Calculated properties

## IrGeAs (20-1) (No. 14)
r²SCAN results
E_vac − E_F: 4.75 eV

## Ti4MoTe4 (No. 87), wavelength: 633, thickness: 10
PBEsol, for the best-conducting or the mean polarisation results
remark: above a zero of ε1 at 0.19 eV that is too damped to count
lowest plasmon energy ħω_p (highest-conductivity or averaged polarization): 18.64 eV

## pyrite-type AuSb2
Eliashberg theory (on r2SCAN's linear response, with PBEsol's spin-orbit correction) results
r2SCAN electronic specific heat coefficient γ, including any spin-orbit correction: 3.86 mJ/(mol K²)
r2SCAN superconducting critical temperature from the anisotropic Eliashberg equations with any spin–orbit coupling (SOC) correction applied: 0.2 K
λ_ep (r2SCAN, with any SOC correction): 0.40
isotropic Eliashberg T_c (r2SCAN, SOC-corrected where applicable): 0.2 K
r2SCAN London penetration depth λ_L in the clean limit, including any SOC correction: 50 nm
coherence length ξ of the defect-free superconductor from r2SCAN, with any correction for spin-orbit interaction: 4287 nm

## Ca2Bi2O5 (11-1) (No. 2)
r2SCAN+rVV10 results
remark: perhaps lowered by a distortion
surface energy γ: 0.70 J/m²

## ZrTiCo (No. 74)
r²SCAN results
hyperbolic window width ΔE: 0.00 eV
CIE 1976 a,b chroma: 2
CIELAB L*: 81
a* value: 0.00
CIELAB b*: 2
lowest plasma energy ħω_p over all polarisations: 3.11 eV

## CaAg10Al2 (012) (No. 69)
r²SCAN results
E_vac − E_F: 4.02 eV

## Sr2BeO3 (No. 64)
PBEsol, with HSE06's band energies results
acoustic phonon contribution to electron resistivity (to the nearest 5%): 5 %
electron momentum scattering time: 10 fs
electron mobility μ_e along the most favorable axis, from full electron–phonon matrix elements: 36 cm²/(V s)
magnitude of the thermoelectric power α for electron doping of 10¹⁸ cm⁻³ within that model: 400 μV K⁻¹
HSE06 electron DOS effective mass: 0.70 m0
weighted electron mobility μ(m*_DOS/m_e)^(3/2): 16 cm²/(V s)

## Ruddlesden–Popper Sr3V2O7 (No. 139)
r2SCAN+U with the gap of HSE06, with independent particles results
optical constant k of the film at 248 nm: 1.22
index of refraction of the film at 248 nm: 2.36

## Sc4Ni2In5 (No. 10)
r²SCAN results
Drude plasma frequency calculated with r2SCAN: 4.15 eV
r2SCAN square-wire resistivity ρ (w = 8 nm, T = 300 K): 22.4 micro-ohm cm
phonon-limited resistivity at 77 K from the Ziman formula (r2SCAN): 6.02 micro-ohm cm
Drude relaxation time at room temperature (r2SCAN): 8.9 fs
temperature coefficient of the phonon-limited resistivity at room temperature: 0.352 % per K
ρ_max/ρ_min over crystal directions in r2SCAN: 3.01

## half-Heusler HfNiSn (No. 216)
strained cells' levels (r2SCAN, without spin-orbit coupling) results
conduction-band deformation potential: 1.0 eV

## Li2CuSb (F-43m)
an optimally tuned hybrid (PBE-based, with a spin-orbit correction) results
offset of the lowest direct gap above the band gap, calculated with the optimally tuned hybrid: 0.83 eV

## BiCu7O12 (Im-3)
r2SCAN+U, with PBEsol+U's ε∞ results
wavenumber of the highest vibrational mode at the Brillouin zone center with TO–LO splitting: 616 1/cm

## Ag2MgGeO4 (I-4)
AMSET without the carriers' screening of phonons (r2SCAN's bands fitted to HSE06's, with spin-orbit coupling) results
fraction of electron scattering due to polar phonons in the pure crystal at 600 K: 94 %
AMSET peak σS² along the most favourable axis divided by σS² along the least favourable axis at equal n-type doping and 600 K: 1.1
maximum n-type power factor along the best axis at 600 K (AMSET): 2.2 μW/(cm K²)
n-type electrical conductivity from AMSET at a carrier density of 10¹⁹ cm⁻³ and T = 600 K: 25 S/cm
electron mobility at n = 10¹⁹ cm⁻³ and 600 K (AMSET): 16 cm²/(V s)

## pyrite-type PdSb2
r²SCAN results
shear modulus: 37 GPa
E: 98 GPa

## orthorhombic LaYO3 (No. 62)
r2SCANh results
computed E_g: 6.03 eV

## Mn5Ga3 (0001) (No. 193)
r²SCAN results
E_vac − E_F: 4.02 eV

## Ag2CuTiO4 (No. 10)
r2SCAN+U results
remark: without scattering by spins
lattice thermal conductivity along the a axis at room temperature from the Boltzmann transport equation with r2SCAN+U: 3.64 W m-1 K-1
b-axis lattice thermal conductivity κ_l at room temperature from Boltzmann transport theory at the r²SCAN+U level: 10.74 W m-1 K-1
κ_L along c at room temperature (r2SCAN+U, phonon BTE): 10.23 W m-1 K-1
largest principal value of the r2SCAN+U BTE lattice thermal conductivity tensor at room temperature: 10.74 W m-1 K-1
orientation-averaged κ_ph at room temperature with all elements monoisotopic (Boltzmann transport, r2SCAN with a Hubbard U correction): 8.16 W m-1 K-1

## Rh3Bi2S2 (No. 12)
r2SCAN+rVV10, from the Fermi surface results
mean plasma frequency: 2.48 eV

## Ba2Ga2O5 (Pbca)
HSE results
computed E_g: 4.81 eV

## SrCa3O4 (Cmmm)
GGA-PBEsol results
V/N: 14.4 Å3/atom

## Cu2MgSiTe4 (No. 121)
DD-r2SCANH with spin-orbit coupling results
computed E_g: 1.42 eV

## BiNiO3 (No. 14)
r2SCAN+rVV10 results
shear modulus: 68 GPa
E: 180 GPa

## C-type FeP3O9
r2SCAN+U results
K_0: 57 GPa

## BiSb2Te3 (No. 164)
HSE06+D3 results
magnetic moment: 0.00 μB/atom

## Sn5SbTe4 (No. 139)
G₀W₀@r2SCAN results
excited-electron lifetime at 2 eV from one-shot GW: 15.4 fs
electron λ_inel (2 eV, G₀W₀): 21.0 nm
electron λ_inel (5 eV, G₀W₀): 2.4 nm
G0W0 hole lifetime at 2 eV: 11.7 fs
inelastic mean free path (IMFP) of 2 eV holes from G₀W₀: 8.5 nm

## MnSn(BO3)2 (R-3)
r²SCAN results
maximum local moment m_max: 4.29 Bohr magnetons
magnetization: 0.00 T
energy of the lowest non-ferromagnetic order relative to the ferromagnetic state: -2 meV per magnetic atom
measured: saturation moment per atom 0.502 μB (powder, in a saturating field, 1.8 K, saturation magnetization in fields up to 14 T)

## Ni5GaS (No. 123)
r²SCAN results
magnetic moment: 0.00 μB/atom

## K4ZnP2 (No. 166)
HSE06+D3 results
formation energy from the elements: -0.46 eV per atom

## BaTe3O7 (No. 14)
a fit to the RPA's screening (on r2SCAN's bands) results
reciprocal screening length: 1.31 Å⁻¹

## CaCu2SiTeSe3 (001) (No. 8)
r²SCAN results
remark: may be polar
surface energy γ: 0.73 J/m²

## LiPt (No. 187)
the Boltzmann equation for a metal (r2SCAN, scaled by Ziman's formula, with PBEsol's spin-orbit correction) results
phonon contribution to the resistivity at 77 K from Ziman's formula with the r2SCAN functional and any spin-orbit coupling (SOC) correction: 0.89 micro-ohm cm

## Be2Ge2AsP3 (C2)
r²SCAN results
V/N: 18.0 Å3/atom